r²SCAN+D3(BJ)-ATM predicts that tetragonal CsRbLi2Te2 [P4mm, no. 99] has an εs of 8.
BEEF-vdW predicts that monoclinic Sc4PAsBi2 [P2/m, no. 10] has a volume of 23 A^3/atom.
HSE12 predicts that Cd3HgTe4 [R3m] (at 1 GPa) has a theoretical E_gap of 1.3 eV. As measured, Cd0.75Hg0.25Te (alloy, F-43m) has an optical gap of 1.15 eV (film, electrodeposited as x = 0.72, annealed at 300 C with Hg loss, optical absorption).
rVV10 predicts that orthorhombic GeSe [Pmn2_1, no. 31] has a theoretical minimum direct band gap of 0.904 eV. Experiment gives GeSe (Pnma) a smallest direct gap of 1.15 eV (single crystal, room-temperature absorption).
hybrid DFT (HSE06) predicts that In2Ga2P3Sb [Cmm2] has an E_f of -0.3 eV per atom.
rMS-RPBEl gives FrCuS [Cmcm] an E_f of -0.7 eV per atom.
DFT (PBEsol) gives Mg2Cd4ZnSe7 [R3m] a harmonic average of the effective mass of holes over crystal directions of 0.301 m₀, a shear modulus (VRH average) of 16.17 GPa, a polycrystalline Young's modulus (Hill) of 43.93 GPa, an elastic constant C11 of 77.58 GPa and an elastic constant C12 of 40.23 GPa.
DFT (PBEsol) predicts that rhombohedral KTlI2 [R3m, no. 160] has a harmonic average of the effective mass of holes over crystal directions of 1.200 m₀, a shear modulus (VRH average) of 5.75 GPa, a polycrystalline Young's modulus (Hill) of 15.23 GPa, an elastic constant C11 of 18.62 GPa and an elastic constant C12 of 10.48 GPa.
DFT (PBEsol) predicts that rhombohedral MgGeN2 [R-3m, no. 166] (ε_[11-20] = +0.5%, uniaxial) (remark: without LO-TO splitting) has a highest optical phonon frequency at Γ of 669 cm^-1.
DFT (PBEsol) predicts that cubic Sc6BCSn2 [Fm-3m, no. 225] has an isotropic aggregate VP of 6.641 km s⁻¹, a S-wave velocity of the polycrystalline material of 4.154 km s⁻¹ and a ΘD (elastic) of 512.8 K.
DFT (r2SCAN) predicts that cubic Ba2CrSbO6 [Fm-3m, no. 225] ((111)-plane biaxial strain: +0.75%) has a volume of 13 A^3/atom.
DFT (PBEsol) gives ZnCd4SSe4 [Imm2] (remark: doubtful) an εs of 11.
DFT (PBEsol) gives hexagonal NaBeAs [P6_3/mmc, no. 194] a theoretical minimum direct band gap of 1.398 eV.
DFT (PBEsol) gives trigonal BaLaZn2Si2 [P-3m1, no. 164] ((0001)-plane biaxial strain: -1%) a wavenumber of the lowest-lying optical phonon at the Brillouin zone centre (negative if imaginary) of 73.30 cm^-1.
DFT (r2SCAN) predicts that orthorhombic WZnAl2 [Fmmm, no. 69] has a volume of 15 A^3/atom.
hybrid DFT (HSE06) predicts that triclinic TiAgF6 [P-1, no. 2] ((001)-plane biaxial strain: +0.5%) has a volume of 16 A^3/atom. In experiments on unstrained TiAgF6 (P-1), the volume is 14.10 Å³/atom (diffraction).
r²SCAN+rVV10 gives Hg2Zn2SSe3 [R3m] an E_f of -0.5 eV per atom.
DFT (PBEsol) predicts that orthorhombic TaMo3Ru4Au4 [Imm2, no. 44] has an E_f of 0.1 eV per atom.
r²SCAN+rVV10 gives hexagonal YNi3Ag2 [P6/mmm, no. 191] a volume of 16 A^3/atom.
DFT (r2SCAN) predicts that RbTlSn2Cl6 [R3] (remark: doubtful: it relaxed to a cell whose proportions differ from the given one's by over 8%; without LO-TO splitting) has a highest optical phonon frequency at Γ of 271 cm^-1.
DFT (PBEsol) gives orthorhombic SrMgZn2HF7 [Amm2, no. 38] (remark: doubtful: the cell and its end members may not have kept one structure) a mixing energy relative to SrMgZn2F8 and SrMgZn2H8 in the Cmmm structure of -4.538 meV atom⁻¹.
DFT (PBEsol) predicts that tetragonal TaV2Mo5 [I4/mmm, no. 139] has a volume of 15 A^3/atom.
hybrid DFT (HSE06) gives RbLiMoO4 [I-4] a theoretical E_gap of 6.1 eV.
hybrid DFT (HSE06) predicts that LiMoOsAl [F-43m] (+2.4% biaxial strain in the (001) plane) has a volume of 14 A^3/atom.